Simulation summary

Be<sub>6</sub>Li<sub>6</sub>K<sub>8</sub>GeF<sub>30</sub> (#200) | r2SCAN+rVV10 | volume: 15.9 Å³/atom
BiLuS<sub>2</sub>I<sub>2</sub> (#59) | r2SCAN+D4 | volume: 34.7 Å³/atom
Ca2Ga2As2S (P-3m1) | r2SCAN | volume: 22.9 Å³/atom
yttrium iridium germanide Y<sub>2</sub>IrGe<sub>2</sub> (#12) | r2SCAN+rVV10 | volume: 20.5 Å³/atom
RbHg3 (P63/mmc) | r2SCAN | volume: 33.1 Å³/atom
palladium gold hydride Pd<sub>3</sub>AuH (#221) | PBE | volume: 13.2 Å³/atom
hafnium lead oxide Hf<sub>5</sub>Pb<sub>3</sub>O (#193) | PBEsol | volume: 19.4 Å³/atom
potassium copper selenide KCu<sub>3</sub>Se<sub>2</sub> (#12) | r2SCAN | volume: 19.6 Å³/atom
lanthanum technetium silicide LaTc<sub>2</sub>Si<sub>2</sub> (#139) | r2SCAN | volume: 18.4 Å³/atom
copper antimonide Cu<sub>3</sub>Sb (#139) | r2SCAN | volume: 16.1 Å³/atom
nickel bismuth iodide Ni<sub>2</sub>Bi<sub>6</sub>I<sub>3</sub> (#44) | r2SCAN+rVV10 | volume: 34.7 Å³/atom
Zr7ZnP8 (Fm-3m) | r2SCAN | volume: 18.5 Å³/atom
potassium copper hydride KCuH<sub>2</sub> (#140) | r2SCAN+rVV10 | volume: 15.1 Å³/atom
cesium magnesium hydride Cs<sub>2</sub>MgH<sub>4</sub> (#12) | r2SCAN | volume: 23.7 Å³/atom [measured: Cs2MgH4 (Pnma): volume 23.59 Å³/atom (diffraction)]
CuBeSi (P4/nmm) | r2SCAN | volume: 11.6 Å³/atom
hafnium nickel arsenide HfNi<sub>4</sub>As<sub>2</sub> (#136) | r2SCAN+rVV10 | volume: 12.9 Å³/atom
GaNH<sub>2</sub>Te (#36) | HSE06+D3 | volume: 15.6 Å³/atom
barium germanide BaGe<sub>4</sub> (#139) | r2SCAN | volume: 24.7 Å³/atom
Ca3PbF4 (P4/mmm) | r2SCAN+rVV10 | volume: 17.6 Å³/atom
Sr-Ga compound SrGa<sub>3</sub> (#63) | r2SCAN+rVV10 | volume: 22.2 Å³/atom
barium molybdenum nitride BaMo<sub>2</sub>N<sub>4</sub> (#31) | r2SCAN | volume: 19.7 Å³/atom
SrPtAl (P4/nmm) | r2SCAN | volume: 23.5 Å³/atom
Pd-In-Al compound Pd<sub>2</sub>InAl (#225) | r2SCAN | volume: 15.9 Å³/atom
Si<sub>2</sub>B<sub>3</sub>O<sub>4</sub>N<sub>3</sub> (#1) | r2SCAN | volume: 11.3 Å³/atom